First-principles data

| crystal | symmetry | case | method | remark | result | observed |
|---|---|---|---|---|---|---|
| In4Bi | P-3m1 | - | GGA-PBEsol | - | N(E) within ~0.2 eV of E_F 0.431 states/eV per atom | - |
| tetragonal Li₂YGaTe₄ | I-4 | - | PET-OMat-S (machine-learned potential) | - | V/N 34.2 A^3/atom | - |
| Rb2LiYI6 | Fm-3m | on the lattice of Cs2LiYI6 | HSE | without LO-TO splitting | highest Γ-point phonon frequency 182 cm^-1 | - |
| In2PBi | I-42d | on the lattice of In2AsBi | r2SCAN+SOC | doubtful: the gap is so narrow that the bands may be crossed or inverted | calculated direct band gap 0.048 eV | - |
| cubic Ba₂RhNbO₆ | Fm-3m | - | r²SCAN | - | formation energy from the elements -2.68 eV per atom | - |
| tetragonal Li₃InMn₄Sn₄ | I4mm | - | HSE12s | - | N(E) within ~0.4 eV of E_F 0.294 states/eV per atom; spin polarization P close to the Fermi level 26.42 %; largest local spin magnetic moment μ_spin 4.599 Bohr magnetons | - |
| ScNbMoGa | P4mm | +1% biaxial strain in the (110) plane, other dimensions held | r²SCAN | - | N(E) within ~0.2 eV of E_F 0.645 states/eV per atom; avg. Fermi velocity v_F 3.390 10⁵ m/s; E(ε) − E(0) 2.990 meV atom⁻¹; half-trace of the in-plane stress tensor (compression negative) 2.665 GPa | - |
| 3R-CuGaO₂ | - | - | HSE | - | calculated direct band gap 3.798 eV | CuGaO2 (Pna21): band gap 1.47 eV (powder, diffuse reflectance absorption edge) |
| monoclinic Sc₂Te₃ | P2₁/m | - | PET-OMat-S (machine-learned potential) | - | formation energy from the elements -1.22 eV per atom | - |
| tetragonal FrGaO₂ | I-42d | -2.4% biaxial strain in the (001) plane | GGA-PBEsol | - | lowest ω_opt(Γ) (< 0 if imaginary) 40.16 cm^-1; average electronic part of the relative permittivity 3.910; mean long-wavelength refractive index 1.977; extraordinary minus ordinary refractive index -0.010 | - |
| Y2Pd2O5 | P42/m | - | SevenNet-0 (machine-learned potential) | - | single-crystal elastic constant C44 28.13 GPa; largest normal-mode wavenumber at the simulation cell's Brillouin-zone center 553.3 cm^-1; Poisson's ratio (Hill) 0.362; polycrystalline P-wave velocity 5.147 km/s; v_t (polycrystal) 2.391 km/s; Debye temperature from elastic constants 342.4 K | - |
| MgBe3Se4 | P-43m | - | r²SCAN | - | V/N 19.4 A^3/atom | - |
| tetragonal ZrTa₂Ru₃ | P4/mmm | - | r²SCAN | - | formation energy from the elements -0.48 eV per atom | - |
| Ca2Au2AsBi | P3m1 | - | GGA-PBEsol | - | density 9.042 g/cm^3; mean nearest-neighbor separation 2.848 Å; lattice parameter a 4.606 Å; c lattice constant 7.577 Å; mean Bi-site bond distance (CN = 3) 2.789 Å | - |
| rhombohedral BaIrNiCu | R3m | -0.8% biaxial strain in the (0001) plane | mBEEF | - | N(E) within ~0.2 eV of E_F 0.566 states/eV per atom; E(ε) − E(0) 2.734 meV atom⁻¹; half-trace of the in-plane stress tensor (compression negative) -2.585 GPa | - |
| MgPd2In | Fm-3m | on the lattice of TiPd2In | HISS | - | N(E) within ~0.2 eV of E_F 0.289 states/eV per atom; avg. Fermi velocity v_F 12.40 10⁵ m/s | - |
| orthorhombic K₂PdS₂ | Immm | - | B3PW91 | - | calculated direct band gap 3.140 eV | - |
| tetragonal Ga₇PSb₆ | I-4m2 | on the lattice of Al7PSb6 | r²SCAN | - | mean nearest-neighbor separation 2.620 Å; mean Ga-site bond distance (CN = 4) 2.632 Å | - |
| monoclinic Cd₆Se₄TeS | Cm | - | r²SCAN | - | V/N 29.2 A^3/atom | - |
| tetragonal LiAgSc₂Te₄ | I-4 | - | PET-OMAD-S (machine-learned potential) | - | single-crystal elastic constant C44 8.99 GPa; Poisson's ratio (Hill) 0.402; polycrystalline P-wave velocity 3.080 km/s; v_t (polycrystal) 1.247 km/s; Debye temperature from elastic constants 131.5 K | - |
| tetragonal Hf₂Ti₂GeSi | P4mm | - | HSE | - | formation energy from the elements -0.77 eV per atom | - |
| NaPt2Se3 | R-3m | - | r2SCANh | - | calculated bandgap energy 1.34 eV | - |
| hexagonal Mn₂N | P6₃/mmc | +3.6% biaxial strain in the (0001) plane | MACE-MPA-0 (machine-learned potential) | - | lowest ω_opt(Γ) (< 0 if imaginary) 100.7 cm^-1 | - |
| orthorhombic In₅As₃S₂O | Pmm2 | - | BLYP | doubtful: it includes the strain energy of another functional's geometry | formation energy referenced to the Pmm2 phases of In₅As₃S₃ and In₅As₃O₃ -13.44 meV atom⁻¹ | - |
| rhombohedral ZrTe₂ | R-3m | +2.4% uniaxial strain along [11-20] | HSE06+D3(BJ) | without LO-TO splitting | highest Γ-point phonon frequency 231 cm^-1 | - |
| tetragonal MoNiGa | I4mm | - | HSE | - | incompressibility 209 GPa | - |
| TiSi3C4 | P3m1 | - | GAM | - | lowest ω_opt(Γ) (< 0 if imaginary) 126.0 cm^-1; average electronic part of the relative permittivity 9.392; mean long-wavelength refractive index 3.065 | - |
| rhombohedral Ga₃AlN₄ | R3m | +1.6% uniaxial strain along [11-20], other dimensions held | HSE | - | calculated direct band gap 3.298 eV; E(ε) − E(0) 3.424 meV atom⁻¹; uniaxial tensile stress (negative in compression) 6.085 GPa | Ga3AlN4 (alloy, P63mc): band gap 3.95 eV (film, 106 nm, 300 K, spectroscopic ellipsometry) |
| Cu2Bi2O2SSe | P4mm | - | rVV10 | without LO-TO splitting | highest Γ-point phonon frequency 409 cm^-1 | - |
| trigonal Hg₂Cd₄SeTe₅ | P3m1 | - | GGA-PBEsol | without LO-TO splitting | highest Γ-point phonon frequency 164 cm^-1 | - |
| GaBP2 | R3m | +1.5% biaxial strain in the (10-10) plane | MACE-MPA-0 (machine-learned potential) | - | E(ε) − E(0) 4.211 meV atom⁻¹; half-trace of the in-plane stress tensor (compression negative) 2.799 GPa | - |
| orthorhombic MoWB | Cmcm | - | r2SCAN+SOC | - | N(E) within ~0.2 eV of E_F 0.384 states/eV per atom | - |